Computed values

rev-vdW-DF2 predicts that CuBiNH (R3m) has an atomic volume of 13.8 Å3/atom.
r²SCAN+rVV10 gives ordered GaP$_{0.25}$As$_{0.75}$ (Amm2) (+1.5% equibiaxial strain in (001)) an atomic volume of 22.2 Å3/atom.
PET-OMat-S (machine-learned potential) predicts that fluorite-type PtAl2 (Fm-3m) has an atomic volume of 17.6 Å3/atom. In the lab, it shows a volume of 17.20 Å³/atom (diffraction).
MACE-MPA-0 (machine-learned potential) gives CaSe$_2$ (I4/mmm) an atomic volume of 29.3 Å3/atom.
MACE-MPA-0 (machine-learned potential) gives ReRu9 (P-6m2) (-0.5% biaxial strain in the (0001) plane) an atomic volume of 13.9 Å3/atom.
revTPSS gives BaAl$_2$ (Fd$\bar{3}$m) an atomic volume of 24.9 Å3/atom.
PET-OMAD-S (machine-learned potential) predicts that IrV$_3$O$_6$ (R3m) (+3% equibiaxial strain in (0001)) has an atomic volume of 19.6 Å3/atom.
DFT (PBE) predicts that CoFe (Pm$\bar{3}$m) has an atomic volume of 11.6 Å3/atom. Measurements on CoFe (Pm-3m) find a volume of 11.66 Å³/atom (diffraction).